Compound; Space group; measured; Functional; Result
SrTeO4; P2/c, monoclinic; SrTeO4 (Pbcn): volume = 15.40 Å³/atom (295 K, diffraction); r2SCAN+rVV10; atomic volume 14.4 Å³ per atom
La-Rh-Co compound La8Rh5Co; I-4, tetragonal; -; BLYP; electronic DOS in a window of about ±0.4 eV centered on the Fermi energy 0.625 states/eV per atom